First-principles data

compound & symmetry & case & functional & result & measured \\
\hline
K2BeSe2 & Ibam & - & r2SCAN+rVV10 & bulk elastic modulus 29 GPa & - \\
Cu13Al3 & Amm2 & - & r²SCAN & ⟨ε_2^inter⟩ (λ = 800–2500 nm) 23.8; mean absorption cross section per unit volume of a small sphere in water at wavelengths from 700 to 1350 nm 1.1 μm² per μm³; mean absorption cross section per unit volume of a small sphere in water at wavelengths from 400 to 700 nm 24.5 μm² per μm³ & - \\
tetragonal Hg2GeTe4 & #82 & temperature: 600, bands: hse06, carriers: electrons, doping: 19 & r2SCAN's bands fitted to HSE06's (with spin-orbit coupling) & energy gap E_g of the band structure used, at the HSE06+SOC level 0.54 eV & - \\
orthorhombic MgBeTi2V2O8 & #20 & - & r2SCAN+U & E_f -2.90 eV atom⁻¹ & - \\
pyrite-type ZnS2 (210) surface & - & - & r²SCAN & surface energy 0.39 J/m² & - \\
tetragonal V2Mo (101) surface & #139 & - & r²SCAN & surface energy 2.93 J/m² & - \\
cubic Ti3Pt2CuO & #227 & - & GGA-PBEsol & mass per unit volume 11.03 g cm⁻³; E_compound − E_competing phases 29 meV/atom; electronic DOS g(E_F) 0.56 per eV per atom & - \\
M'-YTaO4 & #13 & - & HSE & E_f -3.40 eV atom⁻¹ & formation enthalpy -2067 kJ/mol (M' monoclinic, powder, 298 K, oxide melt solution calorimetry with literature oxide enthalpies) \\
tetragonal Sc5As4Se & #87 & - & phonons alone in PBEsol, at 300 K & electronic mean free path ℓ at T = 300 K 15.9 nm & - \\
PbLaGaTiO6 & R3 & (2-1-13) surface & r²SCAN & surface energy 0.99 J/m² & - \\
tetragonal CuGaSi2As4 & #82 & - & HSE & computed direct band gap 1.29 eV; computed E_g^SOC 1.04 eV; mass per unit volume 4.80 g cm⁻³; E_compound − E_competing phases -16 meV/atom & - \\
Sr3Nb4O8Te & P21/m & - & r²SCAN & net spin moment 0.00 μB per atom & - \\